According to PET-OMat-S (machine-learned potential), δ3-molybdenum mononitride (-0.8% (0001) biaxial strain) has a volume of 10.0 Å³/atom. In the lab, unstrained MoN (P63mc) shows a volume of 10.01 Å³/atom (diffraction). According to SevenNet-0+D3(BJ) (machine-learned potential), HfO2 in C2/m has a volume of 14.5 Å³/atom. In experiments on HfO2 (P21/c), the volume is 11.53 Å³/atom (diffraction). At the PBE+D3(BJ) level, AlB2As3 in P-3m1, No. 164 (under an applied pressure of 1.5 GPa) shows a volume of 15.8 Å³/atom. At the PET-OMat-S (machine-learned potential) level, HfZr3O8 in Pmm2 (-2% biaxial strain in the (100) plane) shows a volume of 11.2 Å³/atom. According to SevenNet-0 (machine-learned potential), B2 TiCo in Pm-3m, No. 221 has a volume of 13.2 Å³/atom. At the MACE-MPA-0 (machine-learned potential) level, NbVTl6O8 in Amm2, No. 38 (remark: doubtful: it relaxed to a cell whose proportions differ from the given one's by over 8%) shows a volume of 24.9 Å³/atom. According to CHGNet 0.3.0 (machine-learned potential), Cu2SrAs2 in P-3m1, No. 164 (-2.4% (0001) biaxial strain) has a volume of 20.8 Å³/atom. According to DFT-PBEsol, yttrium tantalate (YTaO4) in P-4m2, No. 115 (under an applied pressure of 16 GPa) has a volume of 10.5 Å³/atom. Experiment gives YTaO4 (P2/c) at ambient pressure a volume of 12.25 Å³/atom (diffraction). At the r²SCAN+rVV10 level, tantalum nitride (TaN) in P63/mmc, No. 194 (-4.5% (0001) biaxial strain) shows a volume of 10.0 Å³/atom. In experiments on unstrained TaN (P63/mmc), the volume is 9.89 Å³/atom (diffraction). According to DFT-r2SCAN, Al2PAs in R3m has a volume of 21.7 Å³/atom. According to DFT-PBE, Sn2TeS in P4/mmm, No. 123 has a volume of 29.2 Å³/atom. According to DFT-PBEsol, Hf2ZrTiO8 in P-42m (-1% uniaxial strain along [110]) has a volume of 10.6 Å³/atom. According to MACE-MPA-0 (machine-learned potential), HgCd5S3Te3 in P3m1, No. 156 (+2% (11-20) biaxial strain) has a volume of 32.3 Å³/atom. At the DFT-PBE level, Au4BaSb2 in R-3m, No. 166 shows a volume of 25.4 Å³/atom. At the DFT-PBEsol level, zincblende indium phosphide shows a volume of 25.4 Å³/atom. When InP (F-43m) is measured, the volume is 25.27 Å³/atom (diffraction). At the DFT-PBEsol level, KCsSe in F-43m, No. 216 shows a volume of 43.0 Å³/atom. According to SevenNet-l3i5 (machine-learned potential), ZrMg4SiO8 in C2/m, No. 12 has a volume of 11.1 Å³/atom. According to DFT-PBEsol, ZrHfPbBaO6 in Pmmm, No. 47 (-1.5% (001) biaxial strain) has a volume of 14.0 Å³/atom. At the DFT (LDA) level, GeSi5N8 in Pm, No. 6 (-1.5% (100) biaxial strain) shows a volume of 10.4 Å³/atom. At the DFT-r2SCAN level, alpha-quartz beryllium fluoride in P3121, No. 152 shows a volume of 11.2 Å³/atom. When it is measured, the volume is 11.21 Å³/atom (100 K, diffraction). At the PET-MAD-S 1.6 (machine-learned potential) level, MgZn3O4 in P3m1 shows a volume of 11.8 Å³/atom. According to PET-OMAD-S (machine-learned potential), ZnCdS2 in P3m1, No. 156 (-1% (11-20) biaxial strain) has a volume of 21.7 Å³/atom. At the SevenNet-l3i5 (machine-learned potential) level, Ni2PdHfGe2 in P4mm, No. 99 shows a volume of 14.9 Å³/atom. According to GFN1-xTB (tight binding), AlGa3O6 in R3, No. 146 (-1% (0001) biaxial strain) has a volume of 10.2 Å³/atom. At the rev-vdW-DF2 level, TaMoS4 in P-6m2, No. 187 shows a volume of 18.6 Å³/atom. According to SevenNet-0 (machine-learned potential), CoCuGe2 in Pmn21 (-1% biaxial strain in the (100) plane) has a volume of 13.9 Å³/atom. At the rev-vdW-DF2 level, Mn2PI in P3m1 (remark: not the ground state) shows a volume of 25.8 Å³/atom. According to DFT-r2SCAN, VZrC2 in P4/mmm, No. 123 has a volume of 11.1 Å³/atom. At the PW91 level, CuCs2F6 in Fm-3m, No. 225 (-1.5% (001) biaxial strain) shows a volume of 20.0 Å³/atom. Experimentally, unstrained CuCs2F6 (Fm-3m) has a volume of 19.41 Å³/atom (diffraction). At the CHGNet 0.3.0 (machine-learned potential) level, VNbTi2O8 in C2/m, No. 12 (under an applied pressure of 6 GPa) shows a volume of 10.8 Å³/atom. At the SevenNet-0+D3(BJ) (machine-learned potential) level, beta-quartz germania (under an applied pressure of 6 GPa) shows a volume of 15.4 Å³/atom. Measurements on GeO2 (P42/mnm) at ambient pressure find a volume of 9.20 Å³/atom (diffraction). According to DFT-PBE, B2 CuTi in Pm-3m, No. 221 has a volume of 14.7 Å³/atom. When CuTi (P4/mmm) is measured, the volume is 14.08 Å³/atom (diffraction).